Computed values

formula; space group; method; enthalpy of formation [eV atom⁻¹]; experiment
Zr4CN3; R-3m; r²SCAN; -1.73; -
YTiSbO6; P312; r²SCAN+rVV10; -2.90; -
NaAsTeO6; P-31c; r²SCAN; -1.38; -
NaCa3Pd8; R3m; r²SCAN; -0.62; -
HfTe4; P21/m; HSE; -0.62; -
Er2Co3Si5; C2/c; r²SCAN; -0.73; -
La3BiO6; R-3; r²SCAN; -3.05; -
SrNi3; R-3m; GGA-PBEsol; 0.00; -
PaC; Fm-3m; r²SCAN; -0.57; -
Na2LaCu2Te4; C2/m; r²SCAN+rVV10; -0.89; -
Nb2Te; P4/nmm; optB86b-vdW; -0.28; -
Ti7Nb8C16Bi; P-1; r²SCAN; -0.56; -
Fe5B2; Cmmm; r²SCAN; -0.19; -
LiLaBi2; P4/nmm; r²SCAN; -0.90; -
Zr5NiSb9; P4/n; r²SCAN; -0.64; -
SrCo2Al9; P6/mmm; r²SCAN; -0.40; -
Nb7Mo; P-6m2; r²SCAN; 0.34; -
Mg16ZrSn15O48; R3; r²SCANh; -2.37; -
chalcopyrite ZnGeP2; I-42d; HSE06+D3; -0.26; formation enthalpy = -96.7 kJ/mol
Li3TaO4; P2/c; r²SCAN+rVV10; -2.74; -
AgBiP2S6; P-1; r²SCAN+rVV10; -0.35; -
2H-CuCrO2; -; r²SCAN+U; -1.76; CuCrO2 (delafossite 3R, R-3m): formation enthalpy = -670.8 kJ/mol (powder, 298 K, third-law analysis of literature emf data with measured heat capacity)
Pb4GeTeS4; R3m; r²SCAN+rVV10; -0.52; -
wurtzite-derived Zn3MoN4; -; HSE; -0.23; -